PET-OMAD-S (machine-learned potential) predicts that cubic AlSb [F-43m, #216] has a volume of 29.1 Å³ per atom. When AlSb (F-43m) is measured, the volume is 28.86 Å³/atom (diffraction).
PET-OMAD-S+D3(BJ) (machine-learned potential) gives wurtzite GeC (+2% biaxial strain in the (0001) plane) a volume of 12.1 Å³ per atom.
WC predicts that trigonal GaAlBAs3 [P3m1, #156] (+2% biaxial strain in the (11-20) plane) has a volume of 20.4 Å³ per atom.
r2SCAN meta-GGA gives D022 TiAl3 a volume of 15.6 Å³ per atom.
DFT (PBEsol) gives rhombohedral K4BeSb2 [R-3m, #166] a volume of 39.5 Å³ per atom.
DFT (PBEsol) predicts that trigonal Al2BSb3 [P3m1, #156] has a volume of 25.5 Å³ per atom.
DFT (PBEsol) gives A15 Mo3Ge [Pm-3n, #223] a volume of 14.7 Å³ per atom.
r2SCAN meta-GGA predicts that B2 YZn [Pm-3m, #221] (-1.5% uniaxial strain along [001]) has a volume of 22.6 Å³ per atom. When unstrained YZn (Pm-3m) is measured, the volume is 22.56 Å³/atom (diffraction).
r²SCAN+D3(BJ) predicts that H2CdO2 [P-3m1] (-2.4% biaxial strain in the (0001) plane) has a volume of 9.5 Å³ per atom. When unstrained H2CdO2 (Cm) is measured, the volume is 9.85 Å³/atom (diffraction).
DFT (PBEsol) predicts that antifluorite Be2B [Fm-3m, #225] has a volume of 7.9 Å³ per atom. In the lab, it shows a volume of 8.49 Å³/atom (diffraction).
DFT (PBEsol) predicts that CaMg2SbAs [P-3m1] (2 + 2 superlattice) has a volume of 25.4 Å³ per atom.
optB86b-vdW predicts that α-B (-3% biaxial strain in the (0001) plane) has a volume of 6.9 Å³ per atom. In the lab, unstrained B (R-3m) shows a volume of 7.32 Å³/atom (diffraction).
DFT (PBEsol) predicts that rhombohedral BaTiO3 (at 5 GPa) has a volume of 12.3 Å³ per atom. Measurements on BaTiO3 (R3m) at ambient pressure find a volume of 12.84 Å³/atom (diffraction).
DFT (PBE) gives AgAl3 [Pm-3m] a volume of 17.0 Å³ per atom.
MS2 predicts that L21 ScPd2Al has a volume of 15.9 Å³ per atom.
r2SCAN meta-GGA predicts that tetragonal TaNbC2 [P4/mmm, #123] (1 + 1 superlattice) has a volume of 11.2 Å³ per atom.
SevenNet-0 (machine-learned potential) gives cubic K2SiF6 [Fm-3m] a volume of 15.7 Å³ per atom. In the lab, it shows a volume of 14.95 Å³/atom (298 K, diffraction).
DFT (PBEsol) gives perovskite-type YRh3B [Pm-3m, #221] a volume of 14.3 Å³ per atom. Experiment gives it a volume of 14.44 Å³/atom (diffraction).
DFT (PBE) gives Pt [Fm-3m] a volume of 15.6 Å³ per atom. When Pt (Fm-3m) is measured, the volume is 15.08 Å³/atom (diffraction).
DFT (PBEsol) gives cubic HfNiGe [F-43m, #216] (-1.2% biaxial strain in the (001) plane) a volume of 15.9 Å³ per atom.
r2SCAN meta-GGA predicts that trigonal AuAg2Sb [P3m1, #156] has a volume of 20.0 Å³ per atom.
DFT-LDA gives Na [Im-3m] a volume of 33.3 Å³ per atom. Measurements on it find a volume of 39.49 Å³/atom (293 K, diffraction).
optB88-vdW gives trigonal InBNP [P3m1, #156] a volume of 14.4 Å³ per atom.
DFT (PBE) gives orthorhombic Al [Fmmm, #69] a volume of 18.6 Å³ per atom. Experimentally, Al (Fm-3m) has a volume of 16.41 Å³/atom (diffraction).
DFT (PBE) gives AlB2-type HfB2 [P6/mmm] a volume of 10.0 Å³ per atom. As measured, it has a volume of 9.90 Å³/atom (diffraction).
r2SCAN meta-GGA predicts that hexagonal TiTaN2 [P-6m2, #187] has a volume of 10.1 Å³ per atom.
SevenNet-l3i5 (machine-learned potential) predicts that InSc2N3 [I-4m2] has a volume of 15.1 Å³ per atom.
DFT (PBEsol) predicts that hexagonal close-packed Sn has a volume of 26.3 Å³ per atom. Experiment gives Sn (I41/amd) a volume of 27.06 Å³/atom (298 K, diffraction).
r2SCAN meta-GGA predicts that C15 ZrW2 has a volume of 18.3 Å³ per atom. In the lab, it shows a volume of 18.40 Å³/atom (diffraction).
DFT (PBEsol) gives SrAlSiH [P3m1] a volume of 18.3 Å³ per atom.
DFT (PBEsol) gives CuAu-ordered Ga2PAs (+0.75% biaxial strain in the (001) plane) a volume of 21.5 Å³ per atom.
GFN1-xTB (tight binding) predicts that cubic BAs [F-43m] (at 4 GPa) has a volume of 12.7 Å³ per atom. As measured, BAs (F-43m) at ambient pressure has a volume of 13.63 Å³/atom (diffraction).